Computed values

SevenNet-0 (machine-learned potential) predicts that hexagonal Gd2O3 in P-3m1 (-1.5% [1-100] uniaxial strain) has a frequency of the lowest Γ-point optical mode (negative values denote imaginary frequencies) of 93.64 1/cm.
PBE0@PBE gives MgTe in F-43m a calculated smallest direct gap of 4.044 eV. In experiments on it, the band gap is 3.5 eV (quoted in the Experimental column of Table 1).
DFT (r2SCAN) predicts that ordered Si0.5Ge0.25Sn0.25 in P3m1 (ε_biax = +3% in the (0001) plane, all other strains zero) (remark: without LO-TO splitting) has a highest phonon wavenumber at q = 0 (without LO–TO splitting) of 369 1/cm.
GFN1-xTB (tight binding) gives NbMoS4 in Cm (remark: doubtful: it relaxed to a cell whose proportions differ from the given one's by over 8%) a frequency of the lowest Γ-point optical mode (negative values denote imaginary frequencies) of 112.6 1/cm.
DFT (LDA) predicts that B2NP in P-6m2 has a calculated smallest direct gap of 0.436 eV.
DFT-PBEsol gives ordered In0.375Sc0.625N in P3m1 an average volume per atom of 14 Å^3/atom.
DFT-PBEsol gives Li2HOCl in Pnma a direction-averaged optical dielectric constant of 2.309 and a n∞ (orientational average) of 1.520.
DFT-PBEsol gives alpha-W2C in P-3m1 ((0001) plane strained biaxially by +1.6%) a lattice parameter a of 3.080 Å, a cell length c of 4.579 Å, a D_calc of 16.76 g/cc, a mean nearest-neighbour distance of 2.121 Å, a shortest W nearest-neighbour distance of 2.121 Å and a longest W–X distance (X = first-shell neighbor) of 2.121 Å. Measurements on unstrained W2C (Cd(OH)2 type, P-3m1) find a = 2.98, c = 4.71 Å (electron diffraction). Measurements on unstrained W2C (Mo2C type, P-3m1) find a density of 17.34 g/cm³ (x-ray).
SevenNet-0 (machine-learned potential) gives KIO3 in P1 (remark: doubtful) a ΔHf of -1.0 eV/atom. Measurements on it find a formation enthalpy of -508.4 kJ/mol (298 K).
DFT (LDA) predicts that PdCuNiSn in F-43m has a near-Fermi-level density of states (DOS, window half-width ≈ 0.2 eV) of 0.490 states/eV per atom and a Fermi velocity averaged over the Fermi surface of 7.153 10⁵ m/s.
DFT-PBE predicts that InAlCdO4 in R3m (on the lattice of InAlZnO4) (remark: without LO-TO splitting) has a highest phonon wavenumber at q = 0 (without LO–TO splitting) of 775 1/cm.
DFT-PBEsol gives ordered ZnSe0.5Te0.5 in P3m1 a bulk modulus K of 57 GPa.